Within DFT-PBEsol, CuCrTe2 (P-4m2) (+2% uniaxial strain along [100]) is found to have a magnetization M of 0.75 μB/atom.

Fe₄As₂O₉ (No. 14) was studied in DFT (r2SCAN), where its magnetization M equals 0.00 μB/atom.

MnAg2Sn (Fm-3m) (on the lattice of MnRh2Sn) was studied in DFT-PBE, where its magnetization M equals 0.97 μB/atom.

Within DFT-PBE, Ta₃VO₈ (No. 65) is found to have a magnetization M of 0.27 μB/atom.

Within DFT-PBE, MnAl₂Te₄ (No. 121) (sheared by +5.4% between the [001] and [100] axes) is found to have a magnetization M of 0.00 μB/atom.

Within DFT-PBE, V2IrC2 (Cmcm) is found to have a magnetization M of 0.00 μB/atom.

Within DFT-PBEsol, VPtTe₄ (No. 10) is found to have a magnetization M of 0.27 μB/atom.

Within PW91, MnAs₂FeO₆ (No. 160) is found to have a magnetization M of 0.10 μB/atom.

MnZnS₂ (No. 8) (+2% biaxial strain parallel to (010), zero out-of-plane strain) was studied in DFT (LDA), where its magnetization M equals 0.00 μB/atom.

Pb2RuSnO6 (P4/mmm) was studied in DFT-PBEsol, where its magnetization M equals 0.11 μB/atom.

Within DFT-PBE, Ba₃TaTi₂O₉ (No. 123) (-4.5% axial strain in the [100] direction) is found to have a magnetization M of 0.00 μB/atom.

TiVO4 (I-4m2) (started as Imm2) was studied in DFT (LDA), where its magnetization M equals 0.14 μB/atom.

Within DFT-PBEsol, MnCoAsCl (No. 156) (P = 4 GPa) is found to have a magnetization M of 0.62 μB/atom.

Within rSCAN, Ni (Fm-3m) is found to have a magnetization M of 0.71 μB/atom. As measured, it has a saturation moment per atom of 0.605 μB (0 K, absolute saturation).

Within DFT-PBE, MgNi₃CuP₁₀ (No. 160) is found to have a magnetization M of 0.00 μB/atom.

Nb₂FeCo₃ (No. 194) was studied in DFT (r2SCAN), where its magnetization M equals 1.23 μB/atom.

Within WC, YCrGe₃ (No. 194) is found to have a magnetization M of 0.26 μB/atom.

Within DFT-PBEsol, MnSe₂ (manganese diselenide) (No. 205) is found to have a magnetization M of 0.35 μB/atom. In experiments on MnSe2 (P-3m1), the saturation moment per atom is 1.3 μB (monolayer, film, approximate, MBE-grown on GaSe-seeded GaAs).

Within PBE+U, LaMn₂O₄ (No. 15) is found to have a magnetization M of 0.00 μB/atom.

Within DFT-PBEsol, BaMnS3 (P63/mmc) (spins alternating (0001) planes) is found to have a magnetization M of 0.00 μB/atom.

Within DFT-PBE, Hf4Zr3Mn (Pmm2) (+3.38% shear strain between [001] and [010]) is found to have a magnetization M of 0.43 μB/atom.

Fe₂CoPdNi₄ (No. 12) (-1.5% axial strain in the [010] direction) was studied in DFT-PBE, where its magnetization M equals 1.29 μB/atom.

VPtSe₄ (No. 12) (under biaxial strain of -1.6% in the (100) plane) was studied in RPBE, where its magnetization M equals 0.20 μB/atom.

Within DFT-PBEsol, PtFeNi₆ (No. 225) (under biaxial strain of +1.5% in the (001) plane) is found to have a magnetization M of 0.86 μB/atom.

Within rSCAN, Ca₂Fe₂OS₂F₂ (No. 139) is found to have a magnetization M of 0.88 μB/atom.

L10-ordered iron platinum (under biaxial strain of -1% in the (001) plane) was studied in DFT (LDA), where its magnetization M equals 1.49 μB/atom. As measured, unstrained FePt (P4/mmm) has a net moment of 1.7 μB/atom.

Within DFT-PBE, Co₃InN (No. 221) is found to have a magnetization M of 0.57 μB/atom.

Within PBE+U, V₂SbO₅ (No. 141) is found to have a magnetization M of 0.41 μB/atom.

RhCo (No. 156) (ordered P3m1 structure with 12% unlike-atom pairs) was studied in PW91, where its magnetization M equals 0.86 μB/atom.

In₂CrNiO₆ (No. 14) was studied in DFT (r2SCAN), where its magnetization M equals 0.40 μB/atom.

Within DFT (LDA), PdNi₇ (No. 10) (under biaxial strain of -1.5% in the (001) plane) is found to have a magnetization M of 0.58 μB/atom.

B20 manganese monosilicide (+1% biaxial strain parallel to (001), zero out-of-plane strain) was studied in DFT-PBE, where its magnetization M equals 0.50 μB/atom. When unstrained MnSi (B20, P213) is measured, the saturation moment per atom is 0.2 μB (spontaneous moment per Mn; helimagnetic in zero field).